Simulation summary

hexagonal Mo₃TlTe₃ in P6₃/m, -1.6% uniaxial strain along [0001] by DFT (PBEsol) → cell parameter a 9.480 Å, length of lattice vector c 4.489 Å, density 8.319 g/cm^3, avg. NN distance rNN 2.844 Å, minimum distance from Te to its nearest neighbors 2.819 Å, largest Te–ligand distance in the first coordination shell 2.835 Å [measured: unstrained Mo3TlTe3 (P63/m): a = 9.44, c = 4.59 Å]
rhombohedral ordered Ge₀.₁₂₅Si₀.₈₇₅ in R3m, +1.5% uniaxial strain along [0001] by DFT (PBEsol) → cell parameter a 3.853 Å, length of lattice vector c 38.37 Å, density 2.719 g/cm^3, avg. NN distance rNN 2.367 Å, minimum distance from Si to its nearest neighbors 2.363 Å, largest Si–ligand distance in the first coordination shell 2.422 Å
monoclinic Cd₂SbPTe₆ in Cm by PBE+D3(BJ) → cell parameter a 7.197 Å, b 12.86 Å, length of lattice vector c 6.486 Å, density 6.449 g/cm^3, avg. NN distance rNN 2.745 Å, angle β between the conventional lattice vectors a and c 101.3 deg
hexagonal Lu₈Te in P6̄2m by DFT (r2SCAN) → cell parameter a 8.949 Å, length of lattice vector c 3.690 Å, density 9.911 g/cm^3, avg. NN distance rNN 3.208 Å, minimum distance from Te to its nearest neighbors 3.091 Å, largest Te–ligand distance in the first coordination shell 3.690 Å [measured: a = 9, c = 3.687 Å (diffraction)]